DFT results

| formula | symmetry | system | functional | mean atomic volume [Å³/atom] | lab value |
|---|---|---|---|---|---|
| MgYIr2Ga2 | P-3m1 | - | r2SCAN meta-GGA | 17.6 | - |
| Ta2W3Ge | R-3m | - | WC | 16.6 | - |
| Y5Pb2O12 | C2/m | - | DFT (PBEsol) | 14.0 | - |
| In4SSeTe4 | Pm | - | BEEF-vdW | 32.4 | - |
| MoRu | P-6m2 | - | DFT (PBEsol) | 14.3 | - |
| Bi2Rh | C2/m | - | PET-MAD-S 1.6 (machine-learned potential) | 24.8 | Bi2Rh (P21/c): volume = 24.14 Å³/atom (diffraction) |
| CuAl | Amm2 | - | r2SCAN meta-GGA | 14.6 | CuAl (C2/m): volume = 14.03 Å³/atom (diffraction) |
| AuInSn2 | P4mm | - | MACE-MPA-0 (machine-learned potential) | 24.7 | - |
| ZrV2Ga4 | I4/mmm | - | SevenNet-l3i5 (machine-learned potential) | 15.7 | - |
| Pd3In2 | I4/mmm | - | SCAN+rVV10 | 16.6 | - |
| W3MoS2Se6 | P3m1 | +1.5% biaxial strain in the (0001) plane | optPBE-vdW | 21.5 | - |
| Pb2HgS3 | C2/m | - | SevenNet-l3i5 (machine-learned potential) | 26.3 | - |